Calculations on an ultrathin sheet of SnNi₃O₄ with PBE yield an average nearest-neighbor distance ⟨dNN⟩ of 1.924 Å, a thickness t measured between outermost atomic centres of 1.723 Å, an a of 5.246 Å, an average distance d_avg from Sn to the 4 nearest atoms of 2.273 Å and an average distance d_avg from Ni to the 4 nearest atoms of 1.888 Å. Calculations on the (110) face of rocksalt magnesium monosulfide (9.2 Å thick film) with PBEsol+D3(BJ) (remark: doubtful: it includes the strain energy of another functional's geometry) yield an E_surf of 1.49 J m-2. Calculations on Ti2OSSe (P-6m2) with r2SCAN+rVV10 yield a density of states within about 0.4 eV of the Fermi energy of 0.636 states/eV per atom. Calculations on a Mo-on-Nb substitution (Mo_Nb) in Ga₃Nb (I4/mmm) (dopant: Mo, 11.1%) with PBEsol yield a density of states within about 0.4 eV of the Fermi energy of 0.231 states/eV per atom. Calculations on a Sc-on-Zr substitution (Sc_Zr) in ZrHf (P6̄m2) (site fraction 1/18) with PBE yield a substitution energy of -0.11 eV. Calculations on TiWZr₂Se₈ (C2/m) with rev-vdW-DF2 yield a formation energy of -1.01 eV/atom. Calculations on a thin (0001)-oriented layer of copper (slab thickness of about 10 Å) with PBEsol yield an a of 2.524 Å, an average nearest-neighbor distance ⟨dNN⟩ of 2.524 Å and a thickness t measured between outermost atomic centres of 8.259 Å. Calculations on fcc aluminium with PBEsol yield a direction-averaged ωp of 12.41 eV and a ρ × λ (directional average) of 5.056 10⁻¹⁶ Ω m². Measurements on Al (Fm-3m) find a plasma energy of 15 eV and a product of resistivity and mean free path of 7.6 10⁻¹⁶ Ω m² (single crystal, by Fuchs' model, residual resistivity against thickness).